At the DFT (PBE) level, intermetallic InNiAu2Sn2 (space group Immm, no. 71) shows a density of states within about 0.2 eV of the Fermi energy of 0.484 states/eV per atom.
According to DFT (PBEsol), indium gallium nitride (InGa2N3) (space group P6_3mc, no. 186) has a polycrystalline shear modulus in the Voigt-Reuss-Hill approximation of 80.47 GPa, a VRH Young's modulus of 207.5 GPa, a single-crystal elastic constant C11 of 274.4 GPa, a single-crystal elastic constant C12 of 110.2 GPa and a single-crystal elastic constant C13 of 93.66 GPa.
According to SevenNet-l3i5 (machine-learned potential), SbNbO4 (space group Pnna) has a volume per atom of 14.5 Å3/atom. In the lab, SbNbO4 (Pna21) shows a volume of 13.47 Å³/atom (diffraction).
According to DFT (PBE), potassium sodium chloride (KNaCl2) (space group R-3m, no. 166) has a length of lattice vector a of 4.249 Å, a lattice constant c of 21.06 Å, a calculated density of 2.012 g/cm³ and an average nearest-neighbor distance of 2.966 Å. In experiments on Na0.5K0.5Cl (alloy, Fm-3m), the density is 2.0538 g/cm³ (X-ray density from lattice constant).
At the GW (G₀W₀@PBE) level, PbTe (space group Fm-3m) shows a calculated electronic band gap of 0.91 eV. Experimentally, it has a band gap of 0.31 eV (rock salt, 300 K).
According to r2SCAN+rVV10, a sheet of Ge2SSe (+1% biaxial strain in its plane) has an E_vac − E_CBM of 3.29 eV.
At the DFT (PBEsol) level, magnesium cadmium telluride (MgCdTe2) (space group P3m1, no. 156) (P = 8 GPa) shows an average electron effective mass of 0.13 m_e.
At the GLLB-SC level, 1:2 ordered perovskite Ba3MgNb2O9 (P = 5 GPa) shows an average electron effective mass of 0.88 m_e.
According to DFT (PBE), natrite (Na2CO3) (+2.4% isotropic strain within the (001) plane) (remark: doubtful) has a minimum optical phonon frequency ω_min at the Γ point (imaginary modes negative) of -78.12 cm⁻¹.
According to SevenNet-l3i5 (machine-learned potential), AuCu2In (space group F-43m) has a volume per atom of 16.1 Å3/atom.
According to DFT (PBEsol), TiCuAl2 (space group P4/mmm) has a heat of formation of -0.40 eV per atom.
According to rSCAN, NiSi2 (space group Fm-3m) (at 16 GPa) has a density of states within about 0.2 eV of the Fermi energy of 0.252 states/eV per atom and a mean Fermi velocity ⟨v_F⟩ of 6.364 10⁵ m/s.
According to MACE-MPA-0 (machine-learned potential), NbTi3O8 (space group Pmm2) has a polycrystalline shear modulus in the Voigt-Reuss-Hill approximation of 25.36 GPa, a VRH Young's modulus of 70.04 GPa, a ν_H of 0.381, a longitudinal sound speed in the polycrystalline material of 6.883 km/s, a transverse elastic wave velocity in the polycrystal of 3.015 km/s and an elastic Debye temperature θ_D of 386.2 K.
At the r2SCAN meta-GGA level, NaLiS2 (space group P63/mmc) (remark: doubtful) shows a directionally averaged hole effective mass (harmonic mean) of 0.965 m_e.
According to DFT (PBE), a sheet of TiVO4 (+0.75% uniaxial strain in its plane, at right angles to a shortest lattice vector) has a density of states within about 0.2 eV of the Fermi energy of 0.562 states/eV per atom, a spin polarisation of the electronic states near the Fermi level of 100 %, a largest on-site spin moment of 0.972 μB, a strain energy per atom of 0.319 meV atom⁻¹ and a uniaxial stress as force per unit width (positive for tension) of 0.925 N/m.
At the DFT (PBE) level, LaScSi2O7 (space group C2, no. 5) (+0.8% isotropic strain within the (010) plane) shows an average electron effective mass of 2.54 m_e.
According to SevenNet-l3i5 (machine-learned potential), sodium tantalum oxide (NaTaO3) (space group R-3, no. 148) has a heat of formation of -2.65 eV per atom. In experiments on NaTaO3 (orthorhombic perovskite, Pnma), the formation enthalpy is -1378 kJ/mol, or -2.856 eV/atom (powder, 298 K, oxide melt solution calorimetry with thermochemical cycle).
According to revPBE, SnSiO4 (space group Cmmm, no. 65) has a calculated electronic band gap of 2.24 eV.
At the r2SCAN meta-GGA level, lutetium scandium aluminum nitride (LuScAlN3) (space group Imm2, no. 44) (remark: doubtful: it includes the strain energy of another functional's geometry) shows a heat of formation of -1.74 eV per atom.
According to DFT (PBEsol), NiAs-type TiAs (+1.6% (0001) biaxial strain, out-of-plane dimension fixed) has a density of states within about 0.2 eV of the Fermi energy of 0.811 states/eV per atom, a mean Fermi velocity ⟨v_F⟩ of 2.955 10⁵ m/s, a strain energy per atom of 5.436 meV atom⁻¹ and a ⟨σ_∥⟩ (tension positive) of 3.863 GPa.
According to DFT-LDA, lanthanum yttrium telluride (LaYTe6) (space group Amm2, no. 38) (-0.5% isotropic strain within the (001) plane) has a density of states within about 0.2 eV of the Fermi energy of 0.261 states/eV per atom, a strain energy per atom of 0.570 meV atom⁻¹ and a ⟨σ_∥⟩ (tension positive) of -0.796 GPa.
At the GFN1-xTB (tight binding) level, CuPt-ordered GaAlAs2 (+3% [0001] uniaxial strain) shows a minimum optical phonon frequency ω_min at the Γ point (imaginary modes negative) of 47.88 cm⁻¹.
At the PBE+D3(BJ) level, 1T-NbTe2 (space group P-3m1, no. 164) (+3% (0001) biaxial strain, out-of-plane dimension fixed) (remark: without LO-TO splitting) shows a maximum zone-center phonon frequency (no LO-TO splitting) of 246 cm⁻¹. Experimentally, unstrained NbTe2 (monoclinic distorted 1T, C2/m) has a highest zone-centre phonon of 254.1 cm⁻¹ (Raman spectroscopy).
At the r2SCAN meta-GGA level, potassium gold yttrium chloride (K2AuYCl6) (space group Fm-3m, no. 225) (using the K2AuSbCl6 cell parameters) (remark: doubtful) shows an average electron effective mass of 0.50 m_e.